Compound, Space group, System, Functional, Remark, Result, measured
Be2 Bi1 P3 Sn2, #5, -, LDA (VWN), doubtful: the gap is so narrow that the bands may be crossed or inverted, "calculated direct gap Eg,dir 0.324 eV", -
Ge1 Hf2 N4, #122, uniaxial strain ∥ [001]: +1.2%, HSE06, -, "calculated direct gap Eg,dir 2.771 eV; strain energy Es 1.464 meV/atom; uniaxial stress (tension positive) 3.032 GPa", -
Ca3 S8 Sn1 Sr3, #166, -, rev-vdW-DF2, -, "calculated direct gap Eg,dir 0.910 eV", -
As4 Ga7 Sb3, #160, pressurized to 2 GPa, HISS, -, "calculated direct gap Eg,dir 0.688 eV", -
Ba1 Cu1 Sc1 Te3, #11, -, r²SCAN+rVV10, -, "calculated direct gap Eg,dir 0.330 eV", -
As1 Cd1 Ge2 Mg1 P3, #1, uniaxial strain ∥ [010]: +1.5%, HSE06, -, "calculated direct gap Eg,dir 1.869 eV", -
Ag1 S2 Sc1, #164, -, PBE0, -, "calculated direct gap Eg,dir 3.002 eV", -
W2Se3Te, P3m1, -, evGW0@r²SCAN, -, "calculated direct gap Eg,dir 1.587 eV", -
TiGeO4, I-4m2, -1% biaxial strain in the (001) plane, HSE06, -, "calculated direct gap Eg,dir 4.302 eV", -
In1 Nb1 Pt1, #216, -, QSGW, -, "calculated direct gap Eg,dir 0.922 eV", -
Cd1 Se4 Sn1 Zn1, #82, +1% biaxial strain parallel to (001), HSEsol, -, "calculated direct gap Eg,dir 1.666 eV", -
Li2 Mg1 S1 Se3 Sn1, #1, -, optB88-vdW, -, "calculated direct gap Eg,dir 1.644 eV", -
chalcopyrite silver aluminium sulfide, -, -1.2% biaxial strain parallel to (001), r2SCAN, -, "calculated direct gap Eg,dir 2.527 eV", "unstrained AgAlS2 (chalcopyrite, I-42d): band gap = 3.13 eV"
Cs3RbAu2P2, Pm, -, LDA, -, "calculated direct gap Eg,dir 0.658 eV", -
trirutile-type MgBi₂O₆, -, -1% biaxial strain parallel to (001), r2SCAN, doubtful: the gap is so narrow that the bands may be crossed or inverted, "calculated direct gap Eg,dir 0.132 eV", "MgBi2O6 (P42/mnm): optical gap = 1.8 eV (at an unstated temperature, on a degenerate n-type polycrystal)"
Ca4GeSe5, I4, -, MS2, -, "calculated direct gap Eg,dir 2.491 eV", -
Al1 Ga1 N2, #123, +2% biaxial strain parallel to (100), GLLB-SC, -, "calculated direct gap Eg,dir 2.922 eV", -
AgCd2BO4, I-42m, on the lattice of AgZn2BO4, HSE12, -, "calculated direct gap Eg,dir 3.143 eV", -
Ge6 S2 Se1 Te3, #8, -, HSE06, doubtful: it relaxed to a cell whose proportions differ from the given one's by over 8%, "calculated direct gap Eg,dir 1.124 eV; directionally averaged hole effective mass (harmonic mean) 0.298 m_e", -
2H-barium nickelate, #194, uniaxial strain ∥ [0001]: -2%, r2SCAN, -, "calculated direct gap Eg,dir 1.714 eV", -
NaLiSrSiO4, I-4, "-3% biaxial strain in the (001) plane, other dimensions held", HSE06, -, "calculated direct gap Eg,dir 7.195 eV", -
Ba2 Ga1 Nb1 O6, #225, -, r²SCAN0+SOC, -, "calculated direct gap Eg,dir 5.869 eV", -
Be2 Hg1 S4 Zn1, #111, -, N12-SX, -, "calculated direct gap Eg,dir 3.027 eV", -
Hg1 K2 Se4 Sn1, #121, +1.5% biaxial strain parallel to (001), r²SCANh, -, "calculated direct gap Eg,dir 2.566 eV; strain energy Es 1.793 meV/atom; mean in-plane stress σ∥ (positive = tensile) 0.693 GPa", -